Benchmark for FeCN2 (P63/mmc)

Volume. Calculations give 10.06 Å³/atom with r2SCAN+rVV10, 10.16 Å³/atom with DFT-PBE and 10.2 Å³/atom with DFT-r2SCAN. Experiment gives 10.87 Å³/atom (293 K, diffraction).